At the DFT (PBEsol) level, Ga2NP (R3m) (-1.5% biaxial strain in the (0001) plane) shows a lowest ω$_{opt}$(Γ) (< 0 if imaginary) of 63.97 cm-1.

According to DFT (PBEsol), epsilon-indium(III) sulfide (+3% shear deformation between [0001] and [1$\bar{1}$00]) has a lowest ω$_{opt}$(Γ) (< 0 if imaginary) of 61.33 cm-1.

At the MACE-MPA-0 (machine-learned potential) level, Hf3Zr (Pm-3m) shows a lowest ω$_{opt}$(Γ) (< 0 if imaginary) of 80.17 cm-1.

According to r2SCAN meta-GGA, fluorite-type PtAl2 (Fm-3m) has a lowest ω$_{opt}$(Γ) (< 0 if imaginary) of 237.9 cm-1.

At the r2SCAN meta-GGA level, tetragonal silver thiogallate (uniaxially strained by -0.75% along [001]) shows a lowest ω$_{opt}$(Γ) (< 0 if imaginary) of 33.89 cm-1, an average ε$_∞$ of 6.236 and a polarization-averaged long-wavelength refractive index of 2.497. Experimentally, unstrained AgGaS2 (I-42d) has an electronic permittivity of 5.7 (optical reflectivity). Experimentally, unstrained AgGaS2 (chalcopyrite, I-42d) has a refractive index of 2.4 (mid-infrared).

At the PBEsol+D3(BJ) level, N (nitrogen) (C2/c) (under 6 GPa) shows a lowest ω$_{opt}$(Γ) (< 0 if imaginary) of 118.6 cm-1.

At the r2SCAN meta-GGA level, CaZnGe (P63mc) (at 0.5 GPa) (remark: doubtful: it relaxed to a cell whose proportions differ from the given one's by over 8%) shows a lowest ω$_{opt}$(Γ) (< 0 if imaginary) of 61.88 cm-1.

According to r2SCAN meta-GGA, ordered NbAs$_{0.125}$P$_{0.875}$ (Cmm2) (under 6 GPa) has a lowest ω$_{opt}$(Γ) (< 0 if imaginary) of 94.02 cm-1.

At the vdW-DF-cx level, AgBa$_2$ReO$_6$ (Fm$\bar{3}$m) shows a lowest ω$_{opt}$(Γ) (< 0 if imaginary) of -145.3 cm-1.

According to DFT (PBEsol), MgAu$_2$Al (P6$_3$/mmc) has a lowest ω$_{opt}$(Γ) (< 0 if imaginary) of 42.27 cm-1, a phonon-limited basal-plane resistivity at 300 K of 4.699 μΩ·cm, a phonon resistivity ρ$_{ph}$ parallel to c at T = 300 K of 9.592 μΩ·cm, a total EPC strength λ of 0.214 and a mean free path of electrons at 300 K of 24.80 nm.

At the DFT-LDA level, O (oxygen) (P4$_2$/mnm) (under 1.5 GPa) shows a lowest ω$_{opt}$(Γ) (< 0 if imaginary) of -25.92 cm-1.

According to r2SCAN meta-GGA, AgTlSiSe4 (I-4) has a lowest ω$_{opt}$(Γ) (< 0 if imaginary) of 41.01 cm-1.

According to DFT (PBEsol), GaWCN (P3m1) has a lowest ω$_{opt}$(Γ) (< 0 if imaginary) of 97.22 cm-1.

According to SevenNet-0 (machine-learned potential), TiAgAl$_5$ (P4/mmm) has a lowest ω$_{opt}$(Γ) (< 0 if imaginary) of 77.53 cm-1.

At the HSE06 hybrid DFT level, Co2IrSi3 (P4/mmm) (on the lattice of Ru2IrSi3) shows a lowest ω$_{opt}$(Γ) (< 0 if imaginary) of 58.12 cm-1.

At the HSE06 hybrid DFT level, D022 VNi$_3$ (I4/mmm) (uniaxially strained by +0.8% along [001]) shows a lowest ω$_{opt}$(Γ) (< 0 if imaginary) of 199.2 cm-1.